Simulation summary

## VInO4-III, +0.75% shear strain between [010] and [001]
r2SCAN results
remark: without LO-TO splitting
highest Γ-point phonon frequency: 943 cm^-1
observed: unstrained VInO4 (Cmcm): highest zone-centre phonon = 918 cm⁻¹ (Raman)

## Fe5W3 in P4/mmm, tetragonal, at 3 GPa
MACE-MPA-0 (machine-learned potential) results
remark: without LO-TO splitting
highest Γ-point phonon frequency: 210 cm^-1

## CO2 in Cc, monoclinic
r2SCAN results
lowest zone-centre optic mode frequency (negative when imaginary): 135.0 cm^-1
average ε∞: 3.067
orientationally averaged refractive index in the long-wavelength limit: 1.751
observed: CO2 (solid, Pa-3): refractive index = 1.41 (at 589 nm)

## CuTiHf in I4mm, tetragonal, +1.5% uniaxial strain along [100]
HSE06 results
average volume per atom: 17.2 Å³/atom

## AgPt4 in I4/m, tetragonal, on the lattice of Pt4Cu
r2SCAN results
density of states N(E) averaged over approximately EF ± 0.2 eV: 1.170 states/eV per atom

## TiZrSi2O8 in Immm, orthorhombic
PBEsol results
Debye temperature from elastic constants: 842.8 K

## MgTiAuZn in F-43m
PBEsol+SOC results
lowest zone-centre optic mode frequency (negative when imaginary): 103.0 cm^-1

## TiZnLu2O6 in R-3, rhombohedral
SevenNet-0 (machine-learned potential) results
average volume per atom: 12.0 Å³/atom

## CdZn2STe2 in I-4m2, -3% uniaxial strain along [001]
PBEsol results
ΔE vs. the undeformed cell: 2.638 meV/atom
uniaxial tensile stress (negative in compression): -1.019 GPa

## Al2LuYO6 in R-3, rhombohedral, on the lattice of YScAl2O6
PBEsol results
lowest zone-centre optic mode frequency (negative when imaginary): 97.00 cm^-1
average ε∞: 3.650
orientationally averaged refractive index in the long-wavelength limit: 1.911
birefringence (ne − no): -0.023

## LuCsSeTe in R3m, rhombohedral
PET-OMat-S (machine-learned potential) results
elastic modulus C44: 19.34 GPa
polycrystalline Poisson's ratio ν (Hill average): 0.247
polycrystalline longitudinal elastic wave velocity vl: 3.037 km/s
transverse sound velocity vt of the polycrystalline aggregate: 1.761 km/s
Debye temperature from elastic constants: 177.5 K

## K2SrMgBi2 in P-4m2
AM05 results
heat of formation: -0.53 eV atom⁻¹

## Ru5Ti2W in Fmm2, orthorhombic
PBEsol results
average volume per atom: 14.1 Å³/atom

## Al5AgNi4 in P4/mmm, tetragonal
HSE06 results
average volume per atom: 12.7 Å³/atom

## Al10TaW in P312, trigonal
r2SCAN results
heat of formation: -0.19 eV atom⁻¹

## Bi2S2Te in C2/m, +1.5% uniaxial strain along [100], other dimensions held
rev-vdW-DF2 results
ΔE vs. the undeformed cell: 1.638 meV/atom
uniaxial tensile stress (negative in compression): 1.169 GPa

## MgTe in F-43m, cubic, -1.2% uniaxial strain along [001]
r2SCAN results
average volume per atom: 33.6 Å³/atom
observed: unstrained MgTe (P63mc): volume = 33.00 Å³/atom (diffraction)

## GaScMgS4 in Imma, orthorhombic
r2SCAN results
lowest zone-centre optic mode frequency (negative when imaginary): 107.8 cm^-1
lattice thermal conductivity at room temperature, averaged over x, y and z: 10.45 W m⁻¹ K⁻¹
κl,avg (300 K, no isotope scattering): 10.53 W m⁻¹ K⁻¹

## PbGe2Si5 in Cm, monoclinic
r2SCAN results
average volume per atom: 22.8 Å³/atom

## AlGaBeSe4 in I-4, tetragonal
r2SCAN results
remark: without LO-TO splitting
highest Γ-point phonon frequency: 478 cm^-1

## Ca2Ba2P2O in I4/mmm, tetragonal, on the lattice of Ba2Sr2P2O
HSE06 results
calculated min. direct gap: 1.379 eV

## Al2GaInN4 in I-4, tetragonal, +3% biaxial strain in the (001) plane
MS0 results
average volume per atom: 12.0 Å³/atom

## AlY2ScN4 in P2/m, monoclinic
PBEsol results
remark: without LO-TO splitting
highest Γ-point phonon frequency: 638 cm^-1

## HgCa2SSe2 in Cmc21, orthorhombic
PBEsol results
lowest zone-centre optic mode frequency (negative when imaginary): 31.46 cm^-1
average ε∞: 5.845
orientationally averaged refractive index in the long-wavelength limit: 2.418

## Sc4In3GaO12 in P-1
HSE06 results
calculated bandgap: 4.69 eV

## Cu6ScY in P4/mmm, tetragonal
MACE-MPA-0 (machine-learned potential) results
remark: without LO-TO splitting
highest Γ-point phonon frequency: 241 cm^-1

## ScAcSO6 in P312, trigonal
HSE12+SOC results
calculated min. direct gap: 4.773 eV

## TaScO4 in P2/c, monoclinic, on the lattice of ScBiO4
r2SCAN results
avg. NN distance rNN: 1.990 Å
mean distance between the tantalum site and the 6 closest atoms: 2.035 Å

## TiIrCoAl in F-43m
HSE06 results
heat of formation: -1.05 eV atom⁻¹

## Ag2PdNiO4 in P2/m, monoclinic, +1% biaxial strain in the (001) plane
r2SCAN results
ΔE vs. the undeformed cell: 1.449 meV/atom
average in-plane normal stress (+ tensile, − compressive): 1.828 GPa

## Al3Au2Sr in P6/mmm, hexagonal
MS-PBEl results
calculated bandgap: 0.00 eV

## VPtGe in P21/m, +3% biaxial strain in the (100) plane
HSE06 results
calculated bandgap: 0.00 eV